Calculated properties

WC gives Cd2Hg3S3Te3Zn in Cm, No. 8 (remark: doubtful: it includes the strain energy of another functional's geometry) an energy of formation of -0.3 eV/atom.
PBE predicts that CdZn4S4Te in R3m has an energy of formation of -0.6 eV/atom.
WC gives NiO6Ti2Zn in R3, No. 146 (remark: doubtful: it includes the strain energy of another functional's geometry) an energy of formation of -2.4 eV/atom.
LDA predicts that β-GaSe in P63/mmc has an energy of formation of -0.6 eV/atom. Experiment gives GaSe (P-6m2) a formation enthalpy of -159 kJ/mol (298 K).
MACE-MPA-0 (machine-learned potential) gives CsLiNb2O6 in R32 an energy of formation of -2.4 eV/atom.
MACE-MPA-0 (machine-learned potential) gives Cd2MgO3 in Cmc2_1, No. 36 an energy of formation of -1.7 eV/atom.
r2SCAN predicts that MoS8Ta4 in P-3m1, No. 164 (remark: doubtful: it includes the strain energy of another functional's geometry) has an energy of formation of -1.1 eV/atom.
WC gives GeO7SiY2 in Cm, No. 8 an energy of formation of -2.9 eV/atom.
PBE+D3(BJ) gives InGa3S4 in P3m1 an energy of formation of -0.7 eV/atom.
LDA predicts that AsGaIn2P2 in P-3m1, No. 164 has an energy of formation of 0.0 eV/atom.
PBE predicts that Al2Fe15Nd2 in R-3m, No. 166 has an energy of formation of 0.0 eV/atom.
LAK predicts that BaSrZrTiO6 in P4/n (remark: doubtful: it includes the strain energy of another functional's geometry) has an energy of formation of -3.5 eV/atom.
r2SCAN gives Mg5ZnO6 in Amm2 an energy of formation of -2.7 eV/atom.
PBE predicts that Al9Lu2Sc in P-3m1, No. 164 has an energy of formation of -0.4 eV/atom.
PBEsol gives ordered Nb0.4Ta0.6C in R3m, No. 160 an energy of formation of -0.1 eV/atom.
r2SCAN+D3(BJ) predicts that NbReS2Se2 in P-6m2, No. 187 has an energy of formation of -0.8 eV/atom.